1. A-type lutetium(III) oxide (space group P-3m1, trigonal): DFT-PBE (remark: without LO-TO splitting) highest zone-center phonon frequency 522 cm-1; vs lab value: Lu2O3 (Ia-3): highest zone-centre phonon = 612 cm⁻¹ (Raman)
2. Mn2SeTe, sheet: DFT-PBE net magnetic moment 0.70 μB/atom
3. KO4Cl (space group F-43m), at 4.5 GPa: HSE06@PBE calculated band gap 7.37 eV; vs lab value: KO4Cl (Pnma) at ambient pressure: band gap = 6.0 eV (approximate value)
4. chalcopyrite MgSiN2 (space group I-42d): DFT-r2SCAN calculated smallest direct gap 4.274 eV; vs lab value: MgSiN2 (Pna21): smallest direct gap = 6.35 eV (film, optical transmittance)
5. antiperovskite Ca3NBi (space group Pm-3m, cubic): MACE-MPA-0 (machine-learned potential) volume 23.8 Å³/atom; vs lab value: volume = 23.36 Å³/atom (diffraction)
6. VPt4Si3 (space group Pm, monoclinic): DFT-PBEsol net magnetic moment 0.22 μB/atom
7. MoNbSe2Te2 (space group P-6m2, hexagonal): optB88-vdW lowest optical phonon at the zone centre (negative if imaginary) 17.52 cm⁻¹
8. Al12CuRu (space group Amm2, orthorhombic), pressurized to 5 GPa: DFT-PBEsol (remark: without LO-TO splitting) highest zone-center phonon frequency 453 cm-1
9. platinum disulphide, sheet: DFT-r2SCAN electron affinity 4.63 eV
10. GeSnS3Se (space group P3m1), -3% biaxial strain in the (0001) plane: DFT (LDA) energy relative to the unstrained cell 20.18 meV/atom, mean in-plane stress, positive in tension -5.301 GPa
11. Cd2BeSeTe2 (space group P3m1): PET-OMat-S+D3(BJ) (machine-learned potential) volume 28.1 Å³/atom
12. Al2Zr2O7 (space group C2/m): rigid-ion Morse (force field) (remark: doubtful: it relaxed to a cell whose proportions differ from the given one's by over 8%) volume 11.8 Å³/atom